Calculated properties

BaCaPdSi3 (space group Fmmm) by DFT-r2SCAN => volume 24 Å³/atom
Y4CoAg3 (space group P4/mmm) by DFT-r2SCAN => volume 23 Å³/atom
Mg2Cu2In (space group P4/mbm) by DFT-r2SCAN => volume 17 Å³/atom
CdVO3 (space group Pnma) by r²SCAN+U => volume 13 Å³/atom; vs experiment: volume 13.39 Å³/atom (diffraction)
MgHfPdAg (space group F-43m) by DFT-r2SCAN => volume 18 Å³/atom
AcCoSn2 (space group Cmcm) by DFT-r2SCAN => volume 25 Å³/atom
HfCo3Si2 (space group P6/mmm) by DFT-r2SCAN => volume 12 Å³/atom
Mg5Zr4 (space group I4/mmm) by DFT-r2SCAN => volume 23 Å³/atom
CaUV2O9 (space group Pmn21) by DFT-r2SCAN => volume 16 Å³/atom
Fe3PdAs4 (space group Pm) by DFT-r2SCAN => volume 15 Å³/atom
body-centered cubic elemental magnesium by DFT-r2SCAN => volume 23 Å³/atom; vs experiment: Mg (P63/mmc): volume 23.79 Å³/atom (diffraction)
RbPuV2O8 (space group C2/m) by DFT-r2SCAN => volume 18 Å³/atom
La2Rh3CuGe4 (space group P-4m2) by DFT-r2SCAN => volume 19 Å³/atom
Ca5In4Ge (space group P4/mmm) by DFT-r2SCAN => volume 27 Å³/atom
LaSc2Ir2 (space group I4/mmm) by DFT-r2SCAN => volume 22 Å³/atom
Pr2Zn17 (space group P63/mmc) by DFT-r2SCAN => volume 16 Å³/atom; vs experiment: Pr2Zn17 (R-3m): volume 16.58 Å³/atom (diffraction)
CuCrSnTe4 (space group Imma) by r²SCAN+rVV10 => volume 27 Å³/atom
TlAg2SbCl6 (space group R-3) by r²SCAN+rVV10 => volume 28 Å³/atom
CaY3Ni14 (space group R3m) by DFT-r2SCAN => volume 14 Å³/atom
BaRu2Ge2B (space group P4/mmm) by DFT-r2SCAN => volume 19 Å³/atom
Y4SnGeC (space group Cmcm) by DFT-r2SCAN => volume 25 Å³/atom
MgAg6Ga8 (space group R-3) by DFT-r2SCAN => volume 18 Å³/atom
NaMnBr2Cl (space group Cmcm) by r²SCAN+U+rVV10 => volume 24 Å³/atom
CsMnPO3F3 (space group C2221) by r²SCAN+U => volume 16 Å³/atom; vs experiment: volume 15.84 Å³/atom (293 K, diffraction)